Computed values

PET-MAD-S 1.6 (machine-learned potential) gives In2GaBi3 in Imm2 a formation energy per atom of -0.07 eV atom⁻¹.

DFT (PBEsol) predicts that MgSiO₃ in Cm, no. 8 (P = 10 GPa) has a computed minimum vertical band gap of 1.923 eV. Experiment gives MgSiO3 (enstatite, Pbca) at ambient pressure a band gap of 8.8 eV (300 K, normal-incidence specular reflectance).

PBE+D3(BJ) gives LiAuO in Fddd a formation energy per atom of -0.97 eV atom⁻¹.

revPBE predicts that LuYOsMg in F4̄3m, no. 216 (ε_[110] = -0.8%, uniaxial) has a computed electronic band gap of 0.00 eV.

DFT (PBE) predicts that Co7P5As2 in Cmc21 has a formation energy per atom of -0.45 eV atom⁻¹.

DFT (PBE) predicts that Li₄CaHgSn₂ in R3̄m, no. 166 has a crystallographic density D_x of 4.997 g/cm3, a mean NN distance of 2.838 Å, an a of 4.860 Å, a cell length c of 24.66 Å and an average distance from the Hg site to its 8 nearest neighbors of 2.866 Å.

revPBE predicts that PbCd₅Se₆ in P3m1, no. 156 (+2.4% biaxial strain parallel to (0001), zero out-of-plane strain) has a computed electronic band gap of 0.79 eV.

DFT (PBE) predicts that HfSi₂C₃ in P3m1, no. 156 has a computed electronic band gap of 0.95 eV.

r2SCAN meta-GGA predicts that Rb₂Fe₂ZnO₄ in C2/c, no. 15 has a net spin moment of 0.00 Bohr magnetons per atom.

PET-OMAD-S+D3(BJ) (machine-learned potential) gives α-NaS (under biaxial strain of +2% in the (0001) plane) a V/N of 21.5 Å3/atom. Measurements on unstrained NaS (R-3m) find a volume of 26.23 Å³/atom (diffraction).

DFT-LDA predicts that NbC in P6̄m2, no. 187 has a V/N of 11.2 Å3/atom. In experiments on NbC (Fm-3m), the volume is 11.16 Å³/atom (diffraction).

GFN1-xTB (tight binding) predicts that SnGe2Si in Cm (-1.5% uniaxial strain along [100]) has an E(ε) − E(0) of 1.670 meV/atom and a uniaxial stress (+ tensile, − compressive) of -1.366 GPa.